Computed values

Q: What does PET-OMAD-S (machine-learned potential) give for monoclinic Zr2Hf3C2N3 (space group Cm) ((100)-plane biaxial strain: -1.5%)?
A: The volume per atom is 11.7 Å³ per atom.

Q: What does PBE give for cubic ordered CuZnAs0.25P0.75 (space group P-43m)?
A: The volume per atom is 15.8 Å³ per atom.

Q: What does PBEsol give for hexagonal YGdTe2 (space group P-6m2) ((11-20)-plane biaxial strain: +1.2%)?
A: The volume per atom is 29.2 Å³ per atom.

Task: estimate the MACE-MPA-0 (machine-learned potential) result for tetragonal ordered In0.75Ga0.25Te (space group I422) ((001)-plane biaxial strain: +3%).
Answer: volume per atom 33.9 Å³ per atom

Q: What does PET-OMat-S (machine-learned potential) give for tetragonal ordered Sn0.125Ge0.125Si0.75 (space group P-42m)?
A: The volume per atom is 22.5 Å³ per atom.

Task: estimate the PBE result for trigonal YInScN3 (space group P-3m1) ((0001)-plane biaxial strain: +1.5%).
Answer: volume per atom 13.4 Å³ per atom

Task: estimate the SevenNet-l3i5 (machine-learned potential) result for tetragonal SnHfN2F2 (space group P-4m2).
Answer: volume per atom 12.0 Å³ per atom

Task: estimate the LDA result for SnSi2O6 (space group C222).
Answer: volume per atom 16.0 Å³ per atom

Q: What does PBEsol give for orthorhombic ordered Ga0.5In0.5P (space group Ima2)?
A: The volume per atom is 22.7 Å³ per atom.

Task: estimate the PBEsol result for tetragonal ordered PbHf0.5Zr0.5O3 (space group P4/mmm).
Answer: volume per atom 14.0 Å³ per atom

Experimentally, TiBaO3 (Pm-3m) has a volume of 13.61 Å³/atom (diffraction).
Q: What does PBEsol give for cubic TiBaO3 (space group Pm-3m)?
A: The volume per atom is 12.6 Å³ per atom.

Q: What does LDA give for orthorhombic RbKFBr (space group Pmmm)?
A: The volume per atom is 24.7 Å³ per atom.

Task: estimate the MACE-MPA-0 (machine-learned potential) result for orthorhombic Co3Cu (space group Cmmm).
Answer: volume per atom 11.2 Å³ per atom

When AlLaO3 (Pm-3m) is measured, the volume is 11.08 Å³/atom (diffraction).
Q: What does MACE-MPA-0+D3(BJ) (machine-learned potential) give for orthorhombic AlLaO3 (space group Imma)?
A: The volume per atom is 10.9 Å³ per atom.

Task: estimate the r2SCAN result for trigonal Co5Ir5Ru2 (space group P3m1) (remark: doubtful).
Answer: volume per atom 12.9 Å³ per atom

When unstrained SiC (6-layer polytype, P63mc) is measured, the volume is 10.36 Å³/atom (diffraction).
Task: estimate the PET-OMAD-S (machine-learned potential) result for 6H-SiC ((0001)-plane biaxial strain: -0.8%).
Answer: volume per atom 10.2 Å³ per atom